DFT results

TaWIr2 [P4/mmm] / PBEsol (remark: without LO-TO splitting) / highest optical phonon frequency at Γ: 190 cm^-1
AlB2-type HfB2, under 12 GPa pressure / PBEsol / out-of-plane (c-axis) ρλ product: 22.70 10⁻¹⁶ Ω m²
In2GaSe3 [C2/m] / PBE+D3(BJ) / E_f: -0.5 eV atom⁻¹
Y2Sc3N5 [R-3m], -3% uniaxial strain parallel to [0001] / PET-OMAD-S (machine-learned potential) / V/N: 12 Å3/atom
LaAl2Ge2 [P-3m1] / PBEsol / lattice constant a: 4.274 Å / lattice constant c: 6.948 Å / crystal density: 5.108 g/cm3 / mean nearest-neighbour (NN) spacing: 2.659 Å / minimum distance from Al to its nearest neighbors: 2.551 Å / first-shell Al bond distance (max.): 2.568 Å [observed: a = 4.297, c = 7.013 Å (powder, X-ray diffraction)]
SbFeO3 [R3m] / MACE-MPA-0 (machine-learned potential) (remark: not the ground state) / lowest Γ-point phonon frequency excluding acoustic modes (imaginary reported as negative): 171.3 cm^-1
CsInS2 [I4/mcm] / MACE-MPA-0 (machine-learned potential) / V/N: 32 Å3/atom
2H-BaCoO3 [P6_3/mmc] / PBEsol / lattice constant a: 5.615 Å / lattice constant c: 4.720 Å / crystal density: 6.295 g/cm3 / mean nearest-neighbour (NN) spacing: 2.061 Å / minimum distance from Ba to its nearest neighbors: 2.812 Å / first-shell Ba bond distance (max.): 2.960 Å [observed: a = 5.65, c = 4.75 Å (powder X-ray diffraction), density 6.1 g/cm³ (BaNiO3 type)]
CdTe, under 4 GPa pressure / SevenNet-l3i5 (machine-learned potential) / V/N: 33 Å3/atom [observed: CdTe (F-43m) at ambient pressure: volume 34.01 Å³/atom (diffraction)]
BeB12C2 [R-3m] / PBEsol / V/N: 7 Å3/atom
TiPdZn2 [Fm-3m], +2.4% uniaxial strain parallel to [110] / AM05 / V/N: 14 Å3/atom
NiReS4 [P2/m] / PBEsol / mean distance between the nickel site and the 6 closest atoms: 2.312 Å
WReSeTe3 [P3m1] / rev-vdW-DF2 / theoretical band gap: 0.0 eV
SnWO5 [Pm] / WC (remark: doubtful) / me*: 0.46 m0
LiRhPtBi [F-43m] / PBEsol / electronic density of states near the Fermi level (within about 0.2 eV): 0.899 states/eV per atom / ⟨vF⟩: 2.916 10⁵ m/s
CuCoS2 [R-3m] / PET-OMat-S (machine-learned potential) / E_f: -0.2 eV atom⁻¹
TiO2 [Fm-3m], on the lattice of HfO2 / PBEsol / theoretical band gap: 0.9 eV [observed: unstrained TiO2 (anatase, I41/amd): band gap 3.2 eV (bulk)]
TiSi2O6 [C2], at 5 GPa / PBE / lattice constant a: 8.987 Å / b: 4.736 Å / lattice constant c: 5.479 Å / crystal density: 2.849 g/cm3 / mean nearest-neighbour (NN) spacing: 1.646 Å / minimum distance from O to its nearest neighbors: 1.621 Å
ordered Ga0.5Al0.5N [P3m1], biaxial ε∥ = +1%, (0001) plane / PET-OMat-S (machine-learned potential) / energy difference ΔE with respect to the unstrained lattice: 2.926 meV/atom / average of the two in-plane principal stresses (tension taken as positive): 4.106 GPa
anti-CdI2-type Ti2O [P-3m1] / PBE / V/N: 12 Å3/atom
ordered In0.5Ga0.5Sb [P3m1] / PBE (remark: without LO-TO splitting) / highest optical phonon frequency at Γ: 195 cm^-1
Sn2Pb3CGe4 [R3m] / PET-MAD-S 1.6 (machine-learned potential) / bulk modulus: 53 GPa
Sr2TiMnO6 [Fm-3m], [001]–[110] shear strain: +5.4% / LDA (remark: doubtful) / hole effective mass mh* harmonically averaged over directions: 2.679 m0
AuCuAl4 [Cccm] / PBE / electronic density of states near the Fermi level (within about 0.4 eV): 0.360 states/eV per atom